Computed values

ZrS₂ (zirconium(IV) sulfide), two-dimensional structure / HSE06 / VBM depth below vacuum: 7.04 eV
zinc-blende HfC [F-43m] / PW91 / calculated lowest direct bandgap: 0.324 eV
SnSiO4 [I41md] / GW (G0W0@PBE) / calculated lowest direct bandgap: 4.455 eV
Ga₄TeSe₂S [P3m1, #156], (0001) biaxial strain, ε = -1.5% / PBE+D3(BJ) / cell parameter a: 3.762 Å / c lattice constant: 16.03 Å / density: 5.042 g/cm^3 / mean NN distance: 2.463 Å / minimum distance from S to its nearest neighbors: 2.403 Å / maximum first-shell bond length around sulfur: 2.403 Å
α-BFO, (0001) biaxial strain, ε = +1.5% / PBEsol / V/N: 12.3 Å³ per atom; vs experiment: unstrained BiFeO3 (R3c): volume = 12.48 Å³/atom (diffraction)
T-La2CuO4 [I4/mmm], +2% biaxial strain in the (001) plane / PBE / calculated band gap: 0.00 eV
Ti₃MoSi₂C₆ [C2, #5], (001) biaxial strain, ε = +1% / LDA / DOS near EF (about ±0.4 eV): 0.464 states/eV per atom
GeSiS4 [I-4], +3.6% uniaxial strain along [110], other dimensions held / RPBE / elastic strain energy: 2.276 meV per atom / uniaxial tensile stress (negative in compression): 1.039 GPa